Simulation summary

| Compound | Symmetry | System | Functional | Result | lab value |
|---|---|---|---|---|---|
| Cl4Si | I-43m, #217 | at 1.5 GPa | rev-vdW-DF2 | electron effective mass m* 0.74 m_0 | - |
| Ta2W3Co4 | P-3m1 | - | EAM (force field) | VRH shear modulus G 64.87 GPa; Hill-averaged Young's modulus 175.6 GPa; C11 315.9 GPa; C12 154.3 GPa; C13 129.0 GPa; C33 344.9 GPa | - |
| cubic perovskite NaNbO3 | - | - | PET-OMat-S+D3(BJ) (machine-learned potential) | volume 13 Å³ per atom | volume = 12.24 Å³/atom (diffraction) |
| body-centered cubic V | - | (111)-plane biaxial strain: -2% | AM05 | volume 13 Å³ per atom | unstrained V (Im-3m): volume = 13.85 Å³/atom (diffraction) |
| HfO10SnZr3 | R3m, #160 | - | r2SCAN | density 7.412 g/cm^3; avg. NN distance r_NN 2.192 Å; lattice parameter a 3.575 Å; c-axis length 44.38 Å; average distance from the Sn site to its 8 nearest neighbors 2.200 Å | - |
| Mn5Pd | P-62m, #189 | - | PBEsol | lowest zone-centre optic mode frequency (negative when imaginary) 167.5 1/cm | - |
| Cu3IrNb2 | P63/mmc, #194 | - | PBEsol | density 11.32 g/cm^3; avg. NN distance r_NN 2.531 Å; lattice parameter a 4.798 Å; c-axis length 8.365 Å; average distance from the Ir site to its 6 nearest neighbors 2.523 Å | - |
| Co8Ir | I4/mmm, #139 | at 4 GPa | r²SCAN-L | total magnetic moment per atom 1.6 μ_B/atom | - |
| Cu2GeSTe2 | Imm2 | - | HSE06 | calculated bandgap 0.0 eV | - |
| Hg3S4Zn | Amm2, #38 | - | PBEsol | VRH shear modulus G 18.30 GPa; Hill-averaged Young's modulus 50.07 GPa; ν (Hill average) 0.368; longitudinal acoustic velocity (polycrystalline average) 3.558 km/s; v_t (polycrystal) 1.625 km/s; Debye temperature Θ_D from the average sound velocity 189.5 K | - |
| Cu6SbSn | P-6m2, #187 | - | r2SCAN | volume 14 Å³ per atom | - |
| Cl6OSTi | P-1, #2 | at 3 GPa | r²SCAN+D3(BJ) | volume 21 Å³ per atom | - |
| BaCuPSe4 | I-4 | - | r2SCAN | B_0 29 GPa | - |
| Pd3S | Cmcm, #63 | +1.5% uniaxial deformation along [100] | HISS | near-Fermi-level density of states (DOS, window half-width ≈ 0.2 eV) 0.171 states/eV per atom | - |
| Bi2Ge2Te5 | Cm, #8 | - | HSE12 | calculated bandgap 0.5 eV | - |
| IrSn2 | Fm-3m, #225 | (001)-plane biaxial strain: -0.8% | HLE17 | calculated bandgap 0.0 eV | unstrained IrSn2 (Fm-3m): band gap = 0 eV (a metal, no gap) |